Calculated properties

| Compound | Space group | Method | Clamped-ion permittivity ε∞ computed with the r2SCAN functional | experiment |
|---|---|---|---|---|
| monoclinic AcSiSe3 | P21/c, monoclinic | DFT-r2SCAN | 6.34 | - |
| rhombohedral CaPb(BO3)2 | R-3, rhombohedral | DFT-r2SCAN | 3.68 | - |
| rock-salt lead monotelluride | - | DFT-r2SCAN | 22.72 | electronic permittivity = 32.8 |
| chalcopyrite copper indium ditelluride | - | DFT-r2SCAN | 11.76 | electronic permittivity = 9.3 |
| cubic neodymium tin oxide | Fd-3m, cubic | DFT-r2SCAN | 4.16 | - |
| monoclinic Cs3GeSe3 | C2/c, monoclinic | DFT-r2SCAN | 4.29 | - |
| BiNbO4 | Pnna | DFT-r2SCAN | 5.54 | - |
| AgZn2GaSe4 | I-42m | DFT-r2SCAN | 7.05 | - |
| cubic Cs2Ba2(CO3)3 | I213, cubic | DFT-r2SCAN | 2.69 | - |
| cubic Cs2RbYCl6 | Fm-3m, cubic | DFT-r2SCAN | 2.42 | - |
| monoclinic Cu2CdSnSeS3 | Cm, monoclinic | DFT-r2SCAN | 10.83 | - |
| monoclinic yttrium polyphosphate | Cc, monoclinic | DFT-r2SCAN | 2.43 | - |
| orthorhombic KBaPS4 | Pnma, orthorhombic | DFT-r2SCAN | 3.83 | - |
| Na3AlAs2 | Ibam | DFT-r2SCAN | 6.42 | - |
| triclinic Li2C2H2N10·3H2O | P-1, triclinic | DFT-r2SCAN | 2.52 | - |
| rhombohedral Sr6CaHf(BO3)6 | R-3, rhombohedral | DFT-r2SCAN | 3.04 | - |
| orthorhombic CsCu5S3 | - | DFT-r2SCAN | 8.01 | - |
| orthorhombic LiVN2 | Pna21, orthorhombic | DFT-r2SCAN | 8.64 | - |
| trigonal Ge2As2Te5 | P-3m1, trigonal | DFT-r2SCAN | 68.16 | - |
| orthorhombic K2AgTaS4 | Fddd, orthorhombic | DFT-r2SCAN | 4.03 | - |
| monoclinic CsAsSe3 | P21, monoclinic | DFT-r2SCAN | 5.77 | - |
| monoclinic Al2Si2O7 | C2/m, monoclinic | DFT-r2SCAN | 2.89 | - |
| Cs2HgO2 | I4/mmm | DFT-r2SCAN | 3.10 | - |
| CdZn4Te4Se | Imm2 | DFT-r2SCAN | 7.56 | - |